DFT results

When the Ga2InN3 (10-10) surface (No. 164) (10.7 Å thick) is calculated with GGA-PBEsol, the work function φ is 3.44 eV.

When the (11-20) surface of hcp Cu (P63/mmc) (7.7 Å film) is calculated with GGA-PBEsol, the work function φ is 4.21 eV. When Cu (Fm-3m) is measured, the work function is 4.6 eV (approximate value).

When the CoCuAl (110) surface (No. 216) (9.7 Å thick) is calculated with optB86b-vdW, the work function φ is 4.73 eV.

We ran GGA-PBE on the (001) surface of MnP-type NiSi (Pnma) (5.5 Å film) and found that its work function φ is 4.31 eV. Measurements on NiSi (Pnma) find a work function of 4.84 eV.

We ran rev-vdW-DF2 on a sheet of CdI2-type FeBr2 (P-3m1) (2 layers) and found that its work function φ is 5.42 eV.

When the AgAl3 (010) surface (No. 12) (7.4 Å thick) is calculated with PW91, the work function φ is 4.11 eV.

When the (100) surface plane of calcium copper oxychloride (Ca2CuO2Cl2) (No. 139) (5.7 Å thick) is calculated with GGA-PBE, the work function φ is 4.58 eV.

We ran revPBE+D3(BJ) on the SrBi3 (111) surface (No. 221) (5.8 Å thick) and found that its work function φ is 3.36 eV.

When the TiVO4 (100) surface (No. 113) (6.8 Å thick) is calculated with WC, the work function φ is 5.25 eV.

We ran GGA-PBEsol on a sheet of ZrTiSe4 and found that its work function φ is 5.37 eV.

We ran GGA-PBEsol on the (100) surface of In2AlSb3 (I-4m2) (6.8 Å film) (remark: doubtful) and found that its work function φ is 4.66 eV.

When a (001) film of TiGeSi (about 9 Å thick (on the ordered crystal's own axes), with C for the outermost Ge) is calculated with GGA-PBEsol, the work function φ is 4.21 eV.

We ran GGA-PBE on a (110) film of MnSb4 (about 8 Å thick) and found that its work function φ is 4.54 eV.

We ran GGA-PBE on the (110) surface of MgHgS2 (P4/mmm) (8.1 Å film) and found that its work function φ is 4.90 eV.

We ran GGA-PBEsol on the (100) surface of ZrSiTe (P4/nmm) (7.4 Å film) and found that its work function φ is 4.49 eV.

We ran GGA-PBE on Ta-site Sb in a sheet of TaWSe4 (12.5% Sb doping) and found that its work function φ is 5.19 eV.

When the Nb2AsP (010) surface (No. 44) (8.6 Å thick) is calculated with GGA-PBE, the work function φ is 4.55 eV.

When the B2 ScRu (110) surface (9.1 Å thick) is calculated with GGA-PBE, the work function φ is 3.99 eV.

When the (001) surface of rock-salt YSb (Fm-3m) (9.2 Å film) is calculated with revPBE, the work function φ is 3.59 eV.

We ran r2SCAN meta-GGA on the (11-20) surface plane of titanium aluminide (TiAl) (No. 187) (5.7 Å thick) and found that its work function φ is 3.42 eV.

We ran GGA-PBEsol on the IrCu3Al5 (010) surface (No. 44) (19.5 Å thick) and found that its work function φ is 4.55 eV.

When a (110)-oriented slab of tantalum carbide (TaC) (around 8 angstroms thick, outermost tantalum swapped out for tungsten) is calculated with r2SCAN meta-GGA, the work function φ is 4.71 eV.

When the Sr2AgAuBi2 (11-20) surface (No. 187) (7.4 Å thick) is calculated with PBE+D4 (remark: doubtful), the work function φ is 3.88 eV.

We ran DFT-LDA on the HfNbCN (11-20) surface (No. 160) (9.6 Å thick) and found that its work function φ is 3.70 eV.

When the TiCo2Al (110) surface (No. 123) (6.2 Å thick) is calculated with GGA-PBEsol, the work function φ is 4.70 eV.

We ran LAK on a nanosheet of graphite (carbon) (No. 194) (3-layer) (remark: doubtful) and found that its work function φ is 4.29 eV. In the lab, C (P63/mmc) shows a work function of 4.8 eV (film, 7 layers, Kelvin probe force microscopy in ultra-high vacuum).

We ran GGA-PBEsol on the (010) surface of HfTiSi2 (Pmc21) (5.1 Å film) and found that its work function φ is 4.19 eV.

When the Cr2TiS4 (001) surface (No. 12) (10.6 Å thick) is calculated with GGA-PBEsol, the work function φ is 4.78 eV.

When the Ni2AsBi (11-20) surface (No. 187) (7.6 Å thick) is calculated with GGA-PBEsol, the work function φ is 4.58 eV.

When a sheet of TiBr3 is calculated with GGA-PBEsol, the work function φ is 5.00 eV.

We ran GGA-PBE on the WTiO4 (100) surface (No. 119) (3.9 Å thick) and found that its work function φ is 4.05 eV.

We ran rev-vdW-DF2 on a nanosheet of 2H-niobium diselenide (1L) and found that its work function φ is 5.74 eV. In experiments on NbSe2 (P63/mmc), the work function is 5.9 eV.